Computed values

Task: estimate the LDA result for KLi2BN2 (space group I4/mmm, tetragonal) (+1% biaxial strain in the (110) plane).
Answer: static dielectric constant 11.9

Task: estimate the PET-MAD-S 1.6+D3(BJ) (machine-learned potential) result for antimony telluride (space group R-3m, rhombohedral) (at 2 GPa) (remark: without LO-TO splitting).
Answer: highest zone-center phonon frequency 184 cm-1
Experiment gives Sb2Te3 (R-3m) at ambient pressure a highest zone-centre phonon of 166.4 cm⁻¹ (Raman).

Task: estimate the non-SCC DFTB (tight binding) result for stishovite (SiO2) (space group P42/mnm) (+6.75% shear strain between [001] and [110]).
Answer: energy relative to the unstrained cell 30.05 meV/atom and shear stress 19.10 GPa

Task: estimate the MACE-MPA-0 (machine-learned potential) result for ordered Ge0.75Si0.25 (space group P-6m2, hexagonal).
Answer: elastic constant C44 38.45 GPa